Li3As (Fm-3m)
functional: PBE
calculated max. energy gap near EF: 1.148 eV
calculated gap between the highest occupied and lowest unoccupied levels: 1.148 eV

ordered NbAs₀.₇₅P₀.₂₅ (C2), Mo_Nb defect (site 1 of 3), substitution level 1/16
functional: r²SCAN
calculated gap between the highest occupied and lowest unoccupied levels: 0.000 eV

mohite (dicopper tin trisulfide), (0 1 0) face, 5.6 Å thick film
functional: LDA
average nearest-neighbor distance ⟨dNN⟩: 2.243 angstrom
slab thickness between the outermost nuclei: 4.088 angstrom
shortest interatomic contact: 2.189 angstrom

NbMo(1 1 0) (I4₁/amd), 4.5 Å thick film
functional: PBE
remark: doubtful: the k-mesh, or the interpolation on it, may be too coarse
electronic DOS in a window of about ±0.2 eV centered on the Fermi energy: 1.274 states/eV per atom

AgCuI₂ (P2₁/m), atomically thin sheet, 2 ML
functional: HSEsol
valence band maximum below the vacuum level: 5.92 eV

cubic strontium titanate (Pm3̄m)
functional: r²SCAN
K0: 189 GPa
measured: bulk modulus = 179 GPa

Hf₂N₂O(1 0 1) (I4/mmm), 11.2 Å thick film
functional: PW91
electron affinity: 2.72 eV

1T-hafnium diselenide, atomically thin sheet, 2 ML
functional: r²SCAN+rVV10
electron affinity: 5.00 eV

NbSSe, sheet
functional: PBE
work function φ: 5.82 eV

VPt₂Se₆ (C2/m)
functional: PBE+D3(BJ)
average layer-to-layer distance: 5.164 angstrom

3C-silicon carbide
functional: r²SCAN
atomic volume: 10.3 Å^3/atom
measured: volume = 10.35 Å³/atom (diffraction)

Co₂NiSi₆ (I4/mmm)
functional: PBE
electronic DOS in a window of about ±0.2 eV centered on the Fermi energy: 0.242 states/eV per atom

lanthanum aluminate(1 0 0) (I4/mcm), 5.4 Å thick film
functional: PW91
remark: doubtful: it includes the strain energy of another functional's geometry
surface formation energy: 1.26 J/m^2

YSc₄N₅ (C2/m)
functional: LDA
calculated gap between the highest occupied and lowest unoccupied levels: 0.000 eV

MgHg₂STe₂(112̄0) (P3m1), 8.9 Å thick film
functional: PBEsol
valence band maximum below the vacuum level: 5.41 eV

ordered Sc₀.₅In₀.₅N (P4/mmm)
functional: r²SCAN
calculated bandgap energy: 1.01 eV